A neutral Te-on-Cd antisite in zinc-blende CdTe (space group F-43m) (32-atom cell, Cd-rich) was studied in PW91 (remark: doubtful: it includes the strain energy of another functional's geometry), where its E_f equals 3.26 eV. Within revPBE+D3(BJ), a slab cut parallel to the (101̄0) plane of LiCl (t ≈ 14 Å, outermost Cl atoms replaced with F) is found to have an ionisation energy of 6.69 eV. Within PBEsol, a slab cut parallel to the (110) plane of LiI (t ≈ 10 Å, outermost Li atoms replaced with Cu) is found to have a theoretical bandgap energy of 1.53 eV. In the lab, SnFe3 (P63/mmc) shows an ordered moment of 2.27 μB (single crystal, for Fe, 2 K, SQUID saturation magnetisation per Fe). hexagonal SnFe₃ (space group P6₃/mmc, No. 194) was studied in PBEsol, where its DOS within ~0.4 eV of E_F equals 0.768 states/eV per atom, its DOS spin polarization near E_F equals -25.50 % and its largest on-site spin moment equals 2.211 Bohr magnetons. Within PBEsol, the (110) surface of V2MnFe (space group P4/mmm) (6.0 Å film) (remark: doubtful) is found to have a specific surface energy of 3.08 J m-2. An antimony dopant on a silicon site (SbSi) in orthorhombic PdHfSi (space group Pnma, No. 62) (1 in every 8 substituted) was studied in PBE, where its unit-cell edge length a equals 6.636 Å, its length of lattice vector b equals 3.945 Å, its cell parameter along the c axis equals 7.655 Å, its average distance from the impurity site to the 9 nearest atoms equals 2.797 Å and its per-atom volume change ΔV/V_0 equals 2.742 %. An oxygen dopant on a nitrogen site (ON) (next to 6 Hf) in monoclinic ordered Hf₀.₆Zr₀.₄N (space group C2/m, No. 12) (1 in every 15 substituted) was studied in PBE, where its unit-cell edge length a equals 5.601 Å, its length of lattice vector b equals 3.230 Å, its cell parameter along the c axis equals 13.34 Å, its average distance from the impurity site to the 6 nearest atoms equals 2.372 Å and its per-atom volume change ΔV/V_0 equals 0.296 %. A slab cut parallel to the (110) plane of PdNbY (t ≈ 9 Å, outermost Pd atoms replaced with Au) was studied in PBE, where its DOS within ~0.2 eV of E_F equals 1.262 states/eV per atom. Within r²SCAN, triclinic Ga₄In₂P₂SbAs₃ (space group P1, No. 1) is found to have an electron effective mass of 0.05 mₑ. monoclinic Al₅GaSb₃As₃ (space group Pm, No. 6) was studied in PBEsol, where its electron effective mass equals 0.09 mₑ. When In0.8Al0.2P (P63mc) is measured, the band gap is 1.8 eV (nanostructure, 300 K, broad cathodoluminescence peak assigned to the shell). Within PBE, rhombohedral ordered In₀.₈Al₀.₂P(112̄0) surface (space group R3m, No. 160) (slab thickness = 8.3 Å) is found to have a theoretical minimum vertical band gap of 1.416 eV. A carbon dopant on a nitrogen site (CN) in rhombohedral MgCa₃LiB₃N₆ (space group R3̄m, No. 166) (1 in every 12 substituted) was studied in PBEsol, where its total spin magnetic moment of the cell equals 1 Bohr magnetons and its largest on-site spin moment equals 0.172 Bohr magnetons. Within PET-OMat-S (machine-learned potential), spinel Al₂CdS₄ is found to have a G_VRH of 29.22 GPa, an E_Hill of 78.13 GPa, an elastic tensor component C11 of 98.71 GPa, an elastic tensor component C12 of 70.29 GPa, an elastic tensor component C44 of 47.16 GPa and a Voigt-Reuss-Hill Poisson ratio ν_VRH of 0.337. A rubidium dopant on a cesium site (RbCs) in rock-salt CsCl (space group Fm3̄m, No. 225) (1 in every 16 substituted) was studied in r²SCAN, where its unit-cell edge length a equals 6.985 Å, its average distance from the impurity site to the 6 nearest atoms equals 3.402 Å and its per-atom volume change ΔV/V_0 equals -0.991 %. Within PBEsol, an ultrathin sheet of 2H-WTe₂ (4-layer stack) is found to have an ionisation energy of 4.62 eV. Within PBE+D3(BJ), an ultrathin sheet of monoclinic SnVSSe₃ (space group Cm, No. 8) (1 layer thick) is found to have a workfunction of 5.43 eV.